{"compound": "ε-iron monosilicide", "method": "HSE06 hybrid DFT", "enthalpy of formation [eV/atom]": -0.10, "expt.": "formation enthalpy = -76.9 kJ/mol (298 K)"}
{"compound": "HfAu₃", "space_group": "Pmmn", "method": "vdW-DF-cx", "enthalpy of formation [eV/atom]": -0.53}
{"compound": "Ca₃Cr₂Si₃O₁₂ garnet", "method": "vdW-DF2", "enthalpy of formation [eV/atom]": -3.05, "expt.": "formation enthalpy = -6034.6 kJ/mol (uvarovite, 298 K)"}
{"compound": "cubic Laves phase NdIr₂", "method": "MACE-MPA-0 (a learned potential that was trained on PBE), at its own relaxed structure and not DFT's", "enthalpy of formation [eV/atom]": -0.70, "expt.": "formation enthalpy = -203 kJ/mol (give or take 0.016, by direct synthesis calorimetry)"}
{"compound": "enargite-type copper thiophosphate", "method": "HSEsol", "enthalpy of formation [eV/atom]": -0.44}
{"compound": "γ′-trinickel aluminide", "method": "vdW-DF2", "enthalpy of formation [eV/atom]": -0.42, "expt.": "formation enthalpy = -150.8 kJ/mol, or -0.3907 eV/atom (298 K)"}
{"compound": "Eu₃In₂P₄", "space_group": "Pnnm", "method": "r2SCAN0", "enthalpy of formation [eV/atom]": -1.07}
{"compound": "orthorhombic Ruddlesden–Popper La4310", "space_group": "Cmce", "method": "HSE06+D3", "enthalpy of formation [eV/atom]": -2.68}
{"compound": "tin niobate", "space_group": "C2/c", "method": "B3LYP", "enthalpy of formation [eV/atom]": -2.61}
{"compound": "gadolinium monosilicide", "space_group": "Pnma", "method": "LAK", "enthalpy of formation [eV/atom]": -0.71}
{"compound": "CsCl-type ScIr", "method": "DFT-LDA", "enthalpy of formation [eV/atom]": -1.05, "expt.": "formation enthalpy = -180 kJ/mol (give or take 0.031, by direct synthesis calorimetry)"}
{"compound": "C15 Laves phase CeIr₂", "method": "RPBE", "enthalpy of formation [eV/atom]": -0.78}